DFT results

At the r2SCAN level, RuInSn2 (I4/mmm) (no spin) shows a volume per atom of 23 Å³/atom.
According to r2SCAN+rVV10, tetragonal Mo5NiP2 (P-4, tetragonal) has a volume per atom of 14 Å³/atom.
At the r2SCAN+U+rVV10 level, rhombohedral BiCuNi2O6 (R-3, rhombohedral) shows a volume per atom of 11 Å³/atom.
At the r2SCAN level, tetragonal NbO6ScTi (P-42_1m, tetragonal) (spin-unpolarized) shows a volume per atom of 11 Å³/atom.
At the r2SCAN level, orthorhombic Al5InMn3 (Amm2, orthorhombic) shows a volume per atom of 16 Å³/atom.
At the r2SCAN+rVV10 level, Zr2PtSb4 (P21/m) shows a volume per atom of 23 Å³/atom.
At the r2SCANh level, Hf2N2S (P-3m1) shows a volume per atom of 14 Å³/atom.
According to r2SCAN+rVV10, Sr5Bi6NiO12Br6 (Amm2) has a volume per atom of 21 Å³/atom.
According to r2SCAN+rVV10, orthorhombic Mn2Se4Si (Pnma, orthorhombic) has a volume per atom of 23 Å³/atom.
At the r2SCAN+rVV10 level, monoclinic C2CeCsO6 (C2/c, monoclinic) shows a volume per atom of 15 Å³/atom.
At the r2SCAN level, orthorhombic CuSi3 (Pmma, orthorhombic) shows a volume per atom of 18 Å³/atom.
According to r2SCAN, Y3Se2S (Immm) has a volume per atom of 23 Å³/atom.
According to r2SCAN, triclinic Ca3La2MgO12Ta2 (P1, triclinic) has a volume per atom of 13 Å³/atom.
According to r2SCAN, wurtzite InN (P63mc) has a volume per atom of 16 Å³/atom. When it is measured, the volume is 15.39 Å³/atom (diffraction).
At the r2SCAN+rVV10 level, monoclinic Ir2O8Sb3 (Cc, monoclinic) (spin-unpolarized) shows a volume per atom of 12 Å³/atom.
According to r2SCAN, LaMnFeS4 (Imma) has a volume per atom of 23 Å³/atom.
According to r2SCAN+U, rhombohedral Al2GeNiO6 (R3, rhombohedral) has a volume per atom of 9 Å³/atom.
According to r2SCAN, ScMo2N3 (P63/mcm) has a volume per atom of 10 Å³/atom.
At the r2SCAN+U+rVV10 level, monoclinic F2SeW (C2/c, monoclinic) shows a volume per atom of 18 Å³/atom.
At the r2SCAN level, monoclinic Ga2Ge (P2/c, monoclinic) shows a volume per atom of 21 Å³/atom.
At the r2SCAN level, Zn3N2 (P63/mmc) shows a volume per atom of 12 Å³/atom.
According to r2SCAN+rVV10, IrTaO5 (P21/c) has a volume per atom of 11 Å³/atom.
According to r2SCAN, orthorhombic MgSi3 (Pbcm, orthorhombic) has a volume per atom of 21 Å³/atom.
According to r2SCAN+U, hexagonal tungsten bronze F3Fe has a volume per atom of 15 Å³/atom. When F3Fe (R-3c) is measured, the volume is 12.98 Å³/atom (diffraction).